At the r²SCAN level, Heusler Ni2FeAl shows a K_0 of 182 GPa.
According to HSE06, Ca2TiO4 (P21/c, no. 14) has a calculated min. direct gap of 6.01 eV.
According to r²SCAN+rVV10, LiBeP (P4/nmm, no. 129) has a K_0 of 65 GPa.
At the r²SCAN+U level, Ca2Ni5O12 (P-1, no. 2) shows a density ρ of 4.41 g/cm³ and a decomposition energy (negative if stable) of 73 meV/atom.
According to DD-RSH-CAM, DyTm3O6 (Ia-3, no. 206) (remark: 4f levels left out) has a calculated E_g^dir − E_g (DD-RSH-CAM) of 0.03 eV.
According to HSE06, Mg5Ta4O15 (P1, no. 1) has a calculated bandgap energy of 5.31 eV.
According to r²SCAN, the (011) surface of Y3Ni4 (Cmcm) has a WF of 3.02 eV.
At the r²SCAN+rVV10 level, PbY2Te4 (R-3m, no. 166) shows an atomic volume of 34.7 A^3/atom.
At the r²SCAN level, LaPb7 (P4/mmm, no. 123) shows a calculated bandgap energy of 0.00 eV.
According to r²SCAN, Zr8C5 (R-3m, no. 166) has a magnetization M of 0.00 Bohr magnetons per atom.
According to r²SCAN+rVV10, Li2MgNiAs2 (I-42d) has a magnetization M of 0.00 Bohr magnetons per atom.
According to r²SCAN, the (11-20) surface of ThNiCu2 (R-3m) (no spin) has a WF of 3.79 eV.
According to r²SCAN, Ta3GaC2 (P63/mmc) has an atomic volume of 13.1 A^3/atom.
According to r²SCAN, W16Mo15Sb (Immm) has a magnetization M of 0.00 Bohr magnetons per atom.
At the HSE06 level, ZnSc2Se4 spinel shows a calculated bandgap energy of 1.01 eV. As measured, ZnSc2Se4 (Fd-3m) has a band gap of 1.33 eV (powder, band-to-band photoluminescence peak).
At the r²SCAN+U level, Ruddlesden-Popper Sr3Fe2O6 shows an average linear thermal expansion coefficient at 300 K from r2SCAN+U in the full quasi-harmonic approximation of 12.6 ppm/°C and a proportion of the positive part of the thermal expansion coefficient α at 300 K cancelled by phonons with Grüneisen parameter γ < 0, from r2SCAN with a Hubbard U correction of 0.00 %. As measured, it has a linear thermal expansion coefficient of 20 10⁻⁶/K (Ruddlesden-Popper, 298 to 1173 K, oxygen-excess).
According to r²SCAN, wurtzite GaAs has a formation energy per atom of -0.44 eV/atom. As measured, GaAs (F-43m) has a formation enthalpy of -71 kJ/mol (298 K).
According to r²SCAN+rVV10, against HSE06's band edges, H_i in Zn3BeTe4 (Pmn21, no. 31) has a donor level below the CBM of 1.87 eV, an energy of the defect's acceptor level (E_VBM = 0) of 0.75 eV, a distance of the deepest charge transition level from the closer band edge of 0.75 eV and an E_f(H_i⁺, E_F = E_VBM) of 1.42 eV.
According to r²SCAN, Co2SiP (P21/c) has a magnetization M of 0.00 Bohr magnetons per atom.
According to HSE06, Hg5Ga2Se8 (P-4, no. 81) has a formation energy per atom of -0.44 eV/atom.
According to r²SCAN+U+rVV10, Cr18Si5O33(CH3)5(BO3) (P3, no. 143) has a shear modulus of 28 GPa and a Young's modulus of 67 GPa.
According to r²SCAN, KNaBa7Al12O24Te (Pm, no. 6) has a r2SCAN electronic dielectric constant of 3.82.
At the GGA-PBEsol level, ordered Zr0.5Ti0.5Ge0.5Si1.5 (C2, no. 5) shows a density ρ of 5.30 g/cm³, a decomposition energy (negative if stable) of 98 meV/atom and a density of states at the Fermi level of 0.37 per eV per atom.
At the r²SCAN level, BeBCN3 (C2221, no. 20) shows an atomic volume of 6.0 A^3/atom.